Simulation summary

- Br₆GeK₂Pb (R3), pressure: 6 GPa: r2SCAN meta-GGA lowest zone-centre optic mode frequency (negative when imaginary) 34.74 cm-1
- Cd₂PbRb₂Se₄ (C2/m): rVV10 CBM effective mass 0.43 m_0
- 3R-molybdenum(IV) selenide: r2SCAN+D3(BJ) atomic volume 20.5 Å^3/atom
- AuBa₃SrZn (Pmm2): DFT (PBEsol) atomic volume 39.6 Å^3/atom
- C₄HfSi₂Ta (P3m1): MS-PBEl atomic volume 12.7 Å^3/atom
- InS₂Sc (R3̄m): DFT (PBEsol) lowest zone-centre optic mode frequency (negative when imaginary) 51.73 cm-1
- Mo₂S₇SeTa₂ (P3m1): HSE06+D3(BJ) DOS within ~0.4 eV of EF 0.275 states/eV per atom
- Cd₆S₇Zn (R3m): r2SCAN meta-GGA atomic volume 24.5 Å^3/atom
- Cl₆Cs₂GaTl (Fm3̄m): BEEF-vdW atomic volume 34.0 Å^3/atom
- CuHfRh₂ (P4/mmm): DFT (PBEsol) electron-phonon resistivity at 300 K 22.4 μΩ cm
- B4NPAs2 (Pm): GFN1-xTB (tight binding) lowest zone-centre optic mode frequency (negative when imaginary) -78.51 cm-1
- Sc3RhAl3Si2 (P-62m): DFT (PBEsol) electron-phonon resistivity at 300 K 38.3 μΩ cm
- CsSSbTe (R3m): DFT (PBEsol) Debye temperature from elastic constants 189.5 K
- fluorite-type lanthanum dihydride (Fm3̄m), biaxial ε∥ = +2%, (110) plane: HISS atomic volume 15.5 Å^3/atom [measured: unstrained LaH2 (Fm-3m): volume 15.09 Å³/atom (diffraction)]
- CN₄Ti₂ (P3̄m1): DFT (PBEsol) static dielectric constant κ 29.6
- Cu₄GeS₆Sn (Cm), under biaxial strain of +3% in the (100) plane, other dimensions fixed: PET-OMat-S (machine-learned potential) (remark: without LO-TO splitting) highest phonon wavenumber at q = 0 (without LO–TO splitting) 321 cm-1
- MoFeIr2 (I-4m2): r2SCAN meta-GGA (remark: without LO-TO splitting) highest phonon wavenumber at q = 0 (without LO–TO splitting) 202 cm-1
- Li₂Lu₃NaS₆ (C2/m): HSE06 hybrid DFT (remark: doubtful: it includes the strain energy of another functional's geometry) enthalpy of mixing ΔH_mix from the R3̄m end members LiLuS₂ and NaLuS₂ 9.982 meV/atom
- AgGaSrZn (R3m), in the SrPdZnGa lattice: HSE06 hybrid DFT DOS within ~0.2 eV of EF 0.423 states/eV per atom, mean magnitude of the group velocity on the Fermi surface 6.560 10⁵ m/s
- La₃OSn (Pm3̄m), biaxial ε∥ = -1.6%, (001) plane: WC DOS within ~0.2 eV of EF 1.005 states/eV per atom
- Hf₅Mg₃N₃Zr (Cm): PET-OMAD-S (machine-learned potential) formation enthalpy -0.97 eV per atom
- Ge₂Ni₂PdW (P4mm): SevenNet-0 (machine-learned potential) atomic volume 13.9 Å^3/atom
- Ag₂HfZr₃ (P4mm): vdW-DF3-opt1 computed electronic band gap 0.00 eV
- AlBInP₃ (Pmn2₁): r2SCAN meta-GGA lowest zone-centre optic mode frequency (negative when imaginary) 64.48 cm-1, lattice thermal conductivity (κxx + κyy + κzz)/3 at room temperature 17.99 W/(m K), direction-averaged lattice contribution to the thermal conductivity at room temperature with every element isotopically pure 18.07 W/(m K)